First-principles data

compound & space group & case & measured & functional & remark & result \\
\hline
In2AlP3 & P3m1 & - & - & PBEsol+D3(BJ) & doubtful: it includes the strain energy of another functional's geometry & heat of formation -0.25 eV/atom \\
MnNiP & P-62m & - & - & GGA-PBE & - & a-axis lattice constant 5.861 angstrom; lattice constant c 3.459 angstrom; calculated density 7.000 g cm⁻³; mean nearest-neighbor separation 2.260 angstrom \\
Hf3ZrC4 & Cmmm & -1.5% uniaxial strain along [100] & - & GGA-PBEsol & - & theoretical electronic band gap 0.00 eV \\
PbHf3O4H6 & Fm-3m & at 12 GPa & - & HSE06@PBE & - & theoretical min. direct gap 2.753 eV \\
PtSeTe & P3m1 & P3m1 order with 75% unlike pairs & - & PBE+D3(BJ) & - & average volume per atom 21.8 Å³/atom \\
LiAg & P3m1 & +1% uniaxial strain along [11-20] & - & WC & doubtful & elastic strain energy 0.051 meV/atom \\
MgW & Cmmm & - & MgW (P2/c): volume = 32.58 Å³/atom (diffraction) & GGA-PBE & - & average volume per atom 17.2 Å³/atom \\
Gd3FeSi3 & C2/m & - & - & PBE+U & - & net spin moment 3.15 μB/atom \\
Ta2Nb3N5 & C2/m & - & - & GGA-PBEsol & - & average volume per atom 10.5 Å³/atom \\
HfZrGe2O8 & I-4 & -2.25% biaxial strain in the (001) plane & - & GGA-PBEsol & - & theoretical electronic band gap 4.00 eV \\
MgCuO2 & P3m1 & - & - & CHGNet 0.3.0 (machine-learned potential) & without LO-TO splitting & ω_max(Γ) 480 cm^-1 \\
indium(II) telluride & - & nanosheet, +1% uniaxial strain in its plane, at right angles to a shortest lattice vector & - & AM05 & - & theoretical min. direct gap 1.463 eV \\
Ca2MnVO6 & P4/mmm & - & - & GGA-PBE & doubtful & maximum site-projected spin moment 2.716 μB \\
CuAu-ordered Ga2AsSb & P-4m2 & - & GaAs0.5Sb0.5 (alloy, F-43m): band gap = 0.81 eV & HSE & - & theoretical min. direct gap 0.665 eV \\
GaAlBN3 & P3m1 & - & - & GGA-PBEsol & - & electron effective mass 0.40 m_0 \\
Re2ZnAl & P4/mmm & - & - & GGA-PBE & doubtful: it includes the strain energy of another functional's geometry & heat of formation 0.26 eV/atom \\